Calculations on Co2NbSi2 (I4/mmm) (on the lattice of Co2HfSi2) with r2SCAN meta-GGA yield a mean nearest-neighbour (NN) spacing of 2.349 Å and a mean distance d_avg of the 16 nearest atoms from the Nb site of 2.940 Å.
Calculations on CoMoCu (P4/nmm) with TM (remark: doubtful: the cell isn't fully relaxed) yield a density of states N(E) averaged over approximately E_F ± 0.2 eV of 0.779 states/eV per atom.
With HSE06 hybrid DFT, we obtain for Rh2YGeAs (I4mm) (remark: without LO-TO splitting) an ω_max(Γ) of 296 1/cm.
Calculations on GaIn3Se2S2 (Cm) with DFT-LDA yield a hole effective mass (harmonic mean over directions) of 0.311 mₑ, an arithmetic mean of the Voigt and Reuss shear moduli of 20.32 GPa, a VRH Young's modulus of 51.43 GPa and an isotropic Poisson ratio (VRH) of 0.265.
Calculations on ZnCo4Cr3 (R-3m) with GAM yield a net spin moment of 1.02 Bohr magnetons per atom.
With DFT-LDA, we obtain for In3Ga2Al2P7 (I-4m2) (on the lattice of In3Ga2Al2As7) a computed E_g (direct) of 0.501 eV.
With GGA-PBEsol, we obtain for VNiAs (P-62m) (remark: without LO-TO splitting) an ω_max(Γ) of 313 1/cm.
With MS2, we obtain for Li2Nb2Se3Te (P3m1) a cell volume per atom of 19.1 Å3/atom.
With GGA-PBEsol, we obtain for Ru2V (Immm) (-1.6% biaxial strain in the (100) plane) a density of states N(E) averaged over approximately E_F ± 0.2 eV of 1.375 states/eV per atom, an average v_F of 3.381 10⁵ m/s, a strain energy per atom of 10.55 meV per atom and a half-trace of the in-plane stress tensor (compression negative) of -7.910 GPa.
With r2SCAN meta-GGA, we obtain for AlB2-type Zn2Sc a cell volume per atom of 17.1 Å3/atom.
Calculations on TiRhPtAu (Pmmm) with PET-OMAD-S (machine-learned potential) yield a cell volume per atom of 14.9 Å3/atom.
With rVV10, we obtain for Ge5SnS5Te (P3m1) (-2.4% biaxial strain in the (0001) plane) a cell volume per atom of 24.6 Å3/atom.
With PBEsol on HSE06 bands + spin-orbit coupling, we obtain for AlB3N4 (Cm) (-0.8% uniaxial strain along [100]) an electron mobility μ_e in the loading direction at T = 300 K of 64.87 cm² V⁻¹ s⁻¹.
Calculations on TaWVC3 (R3) with vdW-DF2 yield a cell volume per atom of 11.1 Å3/atom.
Calculations on CaBiSbTiO6 (R3) with GGA-PBEsol (remark: doubtful: the cell and its end members may not have kept one structure) yield a formation energy referenced to the R3 phases of CaBi2TiO6 and CaSb2TiO6 of 23.25 meV per atom.
Calculations on Cd3MgTe4 (Pmm2) (+2.4% shear strain between [001] and [010]) with PET-OMat-S (machine-learned potential) yield a frequency of the lowest Γ-point optical mode (negative values denote imaginary frequencies) of 32.74 1/cm.
Calculations on Ba3BN3 (P4/mmm) with GGA-PBEsol yield a computed bandgap energy of 0.42 eV.
With GGA-PBEsol, we obtain for RbC (Immm) a frequency of the lowest Γ-point optical mode (negative values denote imaginary frequencies) of 74.58 1/cm.
Calculations on Hf2MoAg (P4/mmm) with r2SCAN meta-GGA yield a volumetric mass density of 12.28 g/cc, a mean nearest-neighbour (NN) spacing of 2.872 Å, a unit-cell parameter a of 3.368 Å, a c-axis lattice parameter of 6.683 Å and a mean distance d_avg of the 14 nearest atoms from the Ag site of 3.149 Å.
With r2SCAN+rVV10, we obtain for Zn4SeS2Te (Pmm2) (remark: doubtful) a hole effective mass (harmonic mean over directions) of 0.403 mₑ.
Calculations on CdZn3La2 (P-6m2) with r2SCAN meta-GGA yield a volumetric mass density of 6.790 g/cc, a mean nearest-neighbour (NN) spacing of 2.904 Å, a unit-cell parameter a of 4.727 Å, a c-axis lattice parameter of 7.410 Å, an average distance from Cd to its 3 nearest neighbors of 2.729 Å and an average distance from Zn to its 3 nearest neighbors of 2.729 Å.
Calculations on SnSi9 (I-4) with r2SCAN meta-GGA yield a frequency of the lowest Γ-point optical mode (negative values denote imaginary frequencies) of 131.3 1/cm, a lattice thermal conductivity (κ_xx + κ_yy + κ_zz)/3 at 300 K of 38.02 W m-1 K-1, a κ_lat ⊥ c at 300 K of 38.18 W m-1 K-1, a κ_L,c(300 K) of 37.70 W m-1 K-1 and an isotropic average of the lattice thermal conductivity tensor at 300 K in the absence of isotopic disorder of 40.92 W m-1 K-1.
Calculations on Ga6N2PAs3 (P3m1) with MACE-MPA-0 (machine-learned potential) yield a single-crystal elastic constant C44 of 32.43 GPa, an isotropic Poisson ratio (VRH) of 0.326, a Vickers hardness (empirical model) of 4.702 GPa, a polycrystalline P-wave velocity of 4.858 km s⁻¹, a polycrystalline transverse sound velocity of 2.470 km s⁻¹ and a θ_D from elastic constants of 308.6 K.
Calculations on Li3K2I5 (C2/m) (+1.8% shear strain between [001] and [010]) with DFT-LDA yield a strain energy per atom of 0.323 meV per atom and a shear stress of 0.181 GPa.
With BEEF-vdW, we obtain for Al6P5As (P3m1) an electron effective mass m* of 0.35 mₑ.
With r2SCAN meta-GGA, we obtain for Al3BN2P2 (Cm) an electron effective mass m* of 0.53 mₑ.
Calculations on AgAu (P-6m2) with r2SCAN+rVV10 yield a computed bandgap energy of 0.00 eV.
In the lab, unstrained LaGaO3 (Pnma) shows a band gap of 4.4 eV. With HSE06 hybrid DFT, we obtain for rhombohedral LaGaO3 (R-3c) (+1.2% uniaxial strain along [1-100]) a computed bandgap energy of 5.38 eV.
With HSE06 hybrid DFT, we obtain for LaY5Sc2O12 (P1) an average distance from La to its 6 nearest neighbors of 2.394 Å.
With DFT-LDA, we obtain for Mg4GeSe5 (I4/m) (+0.5% biaxial strain in the (001) plane) a cell volume per atom of 20.2 Å3/atom.
Calculations on RhIrMo2 (Pmm2) with AM05 yield a density of states N(E) averaged over approximately E_F ± 0.2 eV of 0.707 states/eV per atom and an average v_F of 5.278 10⁵ m/s.
With SCAN, we obtain for ScAgO2 (P6_3/mmc) (remark: doubtful: it includes the strain energy of another functional's geometry) a formation enthalpy of -2.56 eV/atom.